First-principles data

orthorhombic AlOCl in Pmmn, No. 59
functional: revPBE+D3
a: 3.150 Å
b: 3.634 Å
c: 7.747 Å
experiment: a = 3.61, b = 3.62, c = 7.67 Å (diffraction, on the paper's own axes)

t-Na3SbS4
functional: optB86b-vdW
a: 7.104 Å
c: 7.247 Å
experiment: a = 7.167, c = 7.299 Å (298 K, powder XRD)

pyrite-type OsTe2
functional: optB86b-vdW
a: 6.447 Å
experiment: a = 6.397 Å (experimental value quoted from Dey and Jain 2004)

cubic perovskite EuTiO3
functional: optB88-vdW
a: 3.913 Å
experiment: a = 3.905 Å (cubic perovskite)

Th2Se5 in Pbcn
functional: rVV10
a: 8.129 Å
b: 10.863 Å
c: 8.131 Å
experiment: a = 7.922, b = 10.716, c = 7.938 Å (diffraction, on the paper's own axes)

α-SnSe
functional: r²SCANh
a: 11.707 Å
b: 4.115 Å
c: 4.709 Å
experiment: a = 4.19, b = 4.46, c = 11.57 Å (orthorhombic layered, on the paper's own axes)

SrGe2 in P-3m1
functional: rev-vdW-DF2
a: 4.144 Å
c: 5.115 Å
experiment: a = 4.104, c = 5.165 Å (experimental value quoted from Evers et al.)

monoclinic CrP4 in C2/c, No. 15
functional: HSE06+D3
a: 5.113 Å
b: 10.706 Å
c: 5.817 Å
β: 111.08 °
experiment: a = 5.191, b = 10.76, c = 5.771 Å (on the paper's own axes)

rhombohedral TiF3
functional: SCAN
a: 5.520 Å
c: 13.532 Å
experiment: a = 5.434, c = 13.642 Å (diffraction)

zircon-type EuVO4
functional: rev-vdW-DF2
a: 7.280 Å
c: 6.391 Å
experiment: a = 7.237, c = 6.367 Å (zircon)

hexagonal Bi2Ge3O9 in P63/m, No. 176
functional: r²SCAN+D3
a: 6.966 Å
c: 9.830 Å
experiment: a = 7.006, c = 9.786 Å (diffraction)

α-WC
functional: BEEF-vdW
a: 2.921 Å
c: 2.849 Å
experiment: a = 2.9, c = 2.831 Å (hexagonal, MoC type)

orthorhombic SbSeI in Pnma, No. 62
functional: PBEsol
a: 8.600 Å
b: 4.096 Å
c: 10.515 Å
experiment: a = 8.698, b = 4.127, c = 10.412 Å (diffraction, on the paper's own axes)

orthorhombic Tl3AsS4 in Pnma, No. 62
functional: revPBE+D3
remark: D3 may have made this false
a: 9.193 Å
b: 11.902 Å
c: 9.594 Å
experiment: a = 8.894, b = 10.855, c = 9.079 Å (diffraction, on the paper's own axes)

zinc-blende BeS
functional: r2SCAN
a: 4.872 Å
experiment: a = 4.862 Å (zinc blende)

hexagonal RhPb in P6/mmm, No. 191
functional: PBE0
a: 5.673 Å
c: 4.447 Å
experiment: a = 5.678, c = 4.428 Å (diffraction)

cubic Nb3Sn
functional: rVV10
a: 5.353 Å
experiment: a = 5.289 Å (Cr3Si type, 75 at.% Nb)

Sr2YTaO6 in P21/c
functional: PBE+D3
a: 5.802 Å
b: 5.890 Å
c: 10.067 Å
β: 125.00 °

perovskite GdScO3
functional: HSE06
a: 5.738 Å
b: 7.953 Å
c: 5.477 Å
experiment: a = 5.745, b = 7.931, c = 5.481 Å (orthorhombic perovskite, Pnma setting, powder X-ray diffraction, on the paper's own axes)

orthorhombic Al2W3O12
functional: r²SCAN+D4
a: 12.521 Å
b: 9.050 Å
c: 9.125 Å

MgCu2-type CaAl2
functional: vdW-DF-cx
a: 7.954 Å
experiment: a = 8.02 Å (C15 Laves)

PtAs2 in Pa-3
functional: optB86b-vdW
a: 6.025 Å
experiment: a = 5.957 Å (pyrite)

KBO2 in R-3c
functional: PBE
a: 12.861 Å
c: 7.537 Å
experiment: a = 12.79, c = 7.33 Å

1T-CrTe2
functional: SCAN
a: 3.828 Å
c: 6.217 Å
experiment: a = 3.796, c = 6.026 Å (1.6 K, neutron powder diffraction)

orthorhombic Ta2NiS5 in Cmcm, No. 63
functional: vdW-DF-cx
a: 3.367 Å
b: 12.205 Å
c: 14.995 Å
experiment: a = 3.415, b = 12.146, c = 15.097 Å (orthorhombic, earlier experimental structure determination, on the paper's own axes)

monoclinic KSb in P21/c, No. 14
functional: PBE
a: 7.291 Å
b: 7.086 Å
c: 13.570 Å
β: 114.97 °
experiment: a = 7.156, b = 6.917, c = 13.355 Å (diffraction, on the paper's own axes)

β-MgMoO4
functional: PBEsol
a: 10.294 Å
b: 9.289 Å
c: 7.045 Å
β: 107.03 °

YCd4O(BO3)3 in Cm
functional: HSE06
a: 7.925 Å
b: 15.756 Å
c: 3.495 Å

orthorhombic SrBi2Nb2O9
functional: r²SCAN+D4
a: 24.842 Å
b: 5.554 Å
c: 5.564 Å
experiment: a = 25, b = 5.506, c = 5.506 Å (diffraction, on the paper's own axes)

orthorhombic Li2Mo2O5(SeO3)2 in Pmn21, No. 31
functional: RPBE
a: 8.568 Å
b: 17.452 Å
c: 20.190 Å

triclinic La4Cu6MnS10 in P-1, No. 2
functional: B3LYP
a: 6.795 Å
b: 7.410 Å
c: 8.971 Å
unit-cell parameter α: 83.69 °
β: 74.67 °
unit-cell parameter γ: 89.78 °

delafossite AgInO2
functional: PBE
a: 3.337 Å
c: 19.084 Å
experiment: a = 3.277, c = 18.887 Å (3-layer polytype, powder XRD)